Task: estimate the GGA-PBE result for FeNi [R3̄m] ((0001) biaxial strain, ε = +1%).
Answer: total magnetic moment per atom 1.6 Bohr magnetons per atom
Experimentally, unstrained Fe0.5Ni0.5 (alloy, Fm-3m) has a saturation moment per atom of 1.69 μB (experimental value quoted from Swartzendruber et al.).

Q: What does GGA-PBE give for Co₃Fe₂Pt₃ [P4̄m2]?
A: The total magnetic moment per atom is 1.5 Bohr magnetons per atom.

Q: What does HSE06 hybrid DFT give for AlBi₂FeO₆ [R3] (sheared by +2.25% between the [11̄00] and [0001] axes)?
A: The total magnetic moment per atom is 0.5 Bohr magnetons per atom.

Task: estimate the PBE+U result for Co₂K₄NiO₆ [C2/m].
Answer: total magnetic moment per atom 0.0 Bohr magnetons per atom

Q: What does PBE+U give for Ag₂CrFO₂ [C2/m]?
A: The total magnetic moment per atom is 0.5 Bohr magnetons per atom.

Q: What does vdW-DF-cx give for FeNiPdPt [P4/mmm] ((001) biaxial strain, ε = +2.4%)?
A: The total magnetic moment per atom is 1.1 Bohr magnetons per atom.

Q: What does r2SCAN meta-GGA give for AuCo₄In₃ [P6̄m2] (P = 7.5 GPa)?
A: The total magnetic moment per atom is 0.9 Bohr magnetons per atom.

Q: What does PBEsol+U give for BaFe₂S₄ [P6₃22] (+2% axial strain in the [112̄0] direction)?
A: The total magnetic moment per atom is 0.0 Bohr magnetons per atom.

Q: What does r2SCAN meta-GGA give for BaMnS₃ [P6₃/mmc]?
A: The total magnetic moment per atom is 0.6 Bohr magnetons per atom.

Task: estimate the GGA-PBE result for B₂FeNi [Imma] ((001) biaxial strain, ε = +1.5%).
Answer: total magnetic moment per atom 0.2 Bohr magnetons per atom

Task: estimate the GGA-PBEsol result for MnFe2Ni9 [P-3m1] (+1.5% biaxial strain in the (0001) plane, other dimensions held).
Answer: total magnetic moment per atom 1.2 Bohr magnetons per atom

Q: What does AM05 give for L12 Fe₃Pt [Pm3̄m] (P = 3 GPa)?
A: The total magnetic moment per atom is 2.0 Bohr magnetons per atom.
Experiment gives Fe3Pt (Cu3Au (L1_2) type, ordered, Pm-3m) at ambient pressure a saturation moment per atom of 2.2 μB (extrapolated to 0 K, magnetization).

Q: What does r2SCAN meta-GGA give for CoLa₂Ni₇Zn₂ [P6̄m2] ((0001) biaxial strain, ε = +3%)?
A: The total magnetic moment per atom is 0.2 Bohr magnetons per atom.

Task: estimate the r²SCAN+rVV10 result for wolframite-type MnO₄W ((100) biaxial strain, ε = +3%).
Answer: total magnetic moment per atom 0.8 Bohr magnetons per atom

Task: estimate the DFT-LDA result for Fe₃Ga [I4/mmm] (remark: not the ground state).
Answer: total magnetic moment per atom 0.4 Bohr magnetons per atom

Q: What does GGA-PBE give for F₁₂SnTl₄V [P3̄m1]?
A: The total magnetic moment per atom is 0.1 Bohr magnetons per atom.

Task: estimate the PBE+U result for CaCrF₅ [C2/c].
Answer: total magnetic moment per atom 0.0 Bohr magnetons per atom

Task: estimate the GGA-PBEsol result for Fe₃Ni₅Pt₄ [Amm2] ((010) biaxial strain, ε = +4.5%).
Answer: total magnetic moment per atom 1.2 Bohr magnetons per atom

Task: estimate the LDA (VWN) result for Fe₇Mo [Im3̄m].
Answer: total magnetic moment per atom 1.7 Bohr magnetons per atom

Task: estimate the GGA-PBEsol result for Co₂FeGa [Cmmm] (+3% biaxial strain parallel to (001), zero out-of-plane strain).
Answer: total magnetic moment per atom 1.3 Bohr magnetons per atom
As measured, unstrained Co2FeGa (Fm-3m) has a saturation moment per atom of 1.292 μB.

Q: What does HSE06 hybrid DFT give for CuN₂RbV [P4̄m2]?
A: The total magnetic moment per atom is 0.2 Bohr magnetons per atom.

Q: What does WC give for fcc Ni ((001) biaxial strain, ε = +0.75%)?
A: The total magnetic moment per atom is 0.7 Bohr magnetons per atom.
Measurements on unstrained Ni (fcc, Fm-3m) find a saturation moment per atom of 0.6 μB.

Q: What does WC give for FeNa₄O₃ [Cc] (alternating spin-up and spin-down (001) planes)?
A: The total magnetic moment per atom is 0.0 Bohr magnetons per atom.

Task: estimate the SCAN result for MnNi2Si [Fm-3m].
Answer: total magnetic moment per atom 1.0 Bohr magnetons per atom

Q: What does revPBE give for Fe₅Pt₂Ru [Cmmm] (sheared by +2.25% between the [100] and [010] axes)?
A: The total magnetic moment per atom is 1.8 Bohr magnetons per atom.

Q: What does r2SCAN meta-GGA give for CoRh [R3̄m]?
A: The total magnetic moment per atom is 1.4 Bohr magnetons per atom.

Q: What does HSE03 give for Fe₂LaLuO₆ [R32]?
A: The total magnetic moment per atom is 1.0 Bohr magnetons per atom.

Q: What does GGA-PBEsol give for Cr₂HgS₄ [Fd3̄m] (-3% uniaxial deformation along [110], cell otherwise fixed) (remark: doubtful: the k-mesh, or the interpolation on it, may be too coarse)?
A: The total magnetic moment per atom is 0.9 Bohr magnetons per atom.
In the lab, unstrained Cr2HgS4 (spinel, Fd-3m) shows a saturation moment per atom of 0.764 μB.

Q: What does GGA-PBE give for CoIrRu [P3m1] (+2% axial strain in the [112̄0] direction)?
A: The total magnetic moment per atom is 0.0 Bohr magnetons per atom.

Task: estimate the DFT-LDA result for FeSiZn₂ [Fm3̄m] (at the lattice parameters of Co₂FeSi).
Answer: total magnetic moment per atom 0.0 Bohr magnetons per atom

Q: What does DFT-LDA give for Co₃Ni₂Pd₃ [Pmm2]?
A: The total magnetic moment per atom is 0.9 Bohr magnetons per atom.

Task: estimate the HSE06 hybrid DFT result for AsClCoMg [P3m1].
Answer: total magnetic moment per atom 0.4 Bohr magnetons per atom